BaSn2 in P-3m1
functional: r2SCAN meta-GGA
ρ: 5.773 g cm⁻³
avg. NN distance rNN: 3.140 Å
unit-cell parameter a: 4.706 Å
lattice constant c: 5.620 Å
mean Sn-site bond distance (CN = 3): 2.952 Å
observed: a = 4.655 Å (EuGe2-type hexagonal (hP3), powder X-ray diffraction)

Au2Al2Se3S in Pm
functional: HSE06+D3
ρ: 5.872 g cm⁻³
avg. NN distance rNN: 2.355 Å
unit-cell parameter a: 4.998 Å
length of lattice vector b: 6.164 Å
lattice constant c: 6.582 Å
interaxial angle β in the conventional cell: 91.49 °

Ba3CaO4 in Pm-3m
functional: r2SCAN meta-GGA
ρ: 5.420 g cm⁻³
avg. NN distance rNN: 2.704 Å
unit-cell parameter a: 5.407 Å
avg. distance from Ba to its 6 NNs: 2.704 Å
avg. distance from Ca to its 6 NNs: 2.704 Å

Ag2InGaSSe3 in P1
functional: HSE06 hybrid DFT
ρ: 5.391 g cm⁻³
avg. NN distance rNN: 2.437 Å
unit-cell parameter a: 5.996 Å
length of lattice vector b: 6.064 Å
lattice constant c: 7.063 Å
avg. distance from In to its 4 NNs: 2.572 Å